Formula  Space group  Theory  Remark  Result  observed
K₂MoO₃(TeO₃)  R3m  DFT (r2SCAN)  -  theoretical band gap 2.6 eV  -
KLi₂Ni₂N₂  Cmmm  r2SCAN+rVV10  -  least plasma energy over polarisations 0.60 eV; share of sunlight that a flat surface absorbs 57 %; plasmonic quality −ε1/ε2 at 633 nm 0.67; reflectance at 633 nm 41 %; transmittance of daylight through a film 10 nm thick 78 %; contrast of the reflectance between polarisations at 633 nm 76 points  -
strontium metaniobate  C2/m  DFT (r2SCAN)  -  volume 15 Å³/atom  SrNb2O6 (P21/c): volume = 13.18 Å³/atom (diffraction)
PaON  P4/nmm  hybrid DFT (HSE06)  -  theoretical band gap 2.9 eV  -
NaScIn₂Cl₆  Fm-3m  r2SCAN+rVV10  -  density-of-states mass of the electrons 8.26 mₑ; electron mass in the lightest direction 2.90 mₑ; electron mass in the heaviest direction 2.90 mₑ; electrons' distance to the next band at their edge 0.25 eV; density-of-states mass of the holes 2.29 mₑ; hole mass in the lightest direction 1.00 mₑ  -
lithium zinc iodide  I-42m  r2SCAN+rVV10  -  net moment 0.0 μB/atom  -
LiHoCu₂Cl₆  Pmn2₁  DFT (r2SCAN)  -  hydrostatic piezoelectric coefficient 0.7 pC/N; least principal strain coefficient in a field along the polar axis -4.3 pC/N; largest piezoelectric shear coefficient 18.5 pC/N; largest coupling of a shear thickness vibration 3.8 %  -
LiI₃  P-62c  r2SCAN+D4  -  least plasma energy over polarisations 0.19 eV; plasmonic quality −ε1/ε2 at 633 nm 7.15; reflectance at 633 nm 38 %; share of sunlight that a flat surface absorbs 62 %  -
CdGa2Ge2Te2Br2  R-3m  r2SCAN+D4  -  energy of formation -0.5 eV/atom  -
CsSbF6  R-3  hybrid DFT (HSE06)  -  theoretical least direct gap 7.92 eV  -
MnFeAs  P-62m  DFT (r2SCAN)  -  net moment 0.0 μB/atom  -
Ca₂PtGe₃  P6/mmm  r2SCAN+rVV10, from the Fermi surface  -  mean plasma frequency 3.21 eV  -
Zr(OH)2F2·5H2O  P-1  r2SCAN+rVV10  without LO-TO splitting  top optical phonon 3756 cm-1  -
Li₃YBi₂Se₂S₄  C2/m  r2SCAN+D4  -  theoretical Kane energy of the transition across the least direct gap 1.97 eV; theoretical height of the onset of absorption above the band gap 0.33 eV  -
trisodium borate  Cmc2₁  DFT-PBEsol  -  density 2.52 g/cm³  -
3R-WS2  R3m  r2SCAN+rVV10  -  energy of formation -0.9 eV/atom  WS2 (C7, P63/mmc): formation enthalpy = -259.4 kJ/mol (298.15 K)
double perovskite Ba₂MgTeO₆  -  hybrid DFT (HSE06)  -  theoretical band gap 3.9 eV  -
Tc5ZnGa3Si6  Cc  r2SCAN, on the structure from r2SCAN, of the electrons alone, at long wavelengths  -  refractive index in r2SCAN 4.918; birefringence in r2SCAN 0.678  -
LiAlS4  P21/c  DFT (r2SCAN)  -  theoretical band gap 2.0 eV  -
LiMnCuGe₂  P4/nmm  DFT (r2SCAN)  -  density 5.36 g/cm³; energy above competing phases 101 meV/atom; cohesive energy 3.40 eV/atom; states at Fermi level 0.31 per eV per atom  -
2H-SiC  P63mc  DFT (r2SCAN)  -  energy of formation -0.3 eV/atom  SiC (3C, F-43m): formation enthalpy = -62.7 kJ/mol (298 K)
In₂GaAlO₆  P-6m2  DFT (r2SCAN)  -  density 6.27 g/cm³; energy above competing phases 19 meV/atom; cohesive energy 5.08 eV/atom  -
ordered Rb₀.₅K₀.₅Sn₂  F-43m  r2SCAN, for the best-conducting or the mean polarisation  above a zero of ε1 at 3.88 eV that is too damped to count  energy of the lowest plasmon for the best-conducting or the mean polarisation 11.50 eV  -
D019 Ti₃In  P6₃/mmc  isotropic Eliashberg theory in r2SCAN  -  superconducting temperature by isotropic Eliashberg theory 0.0 K  -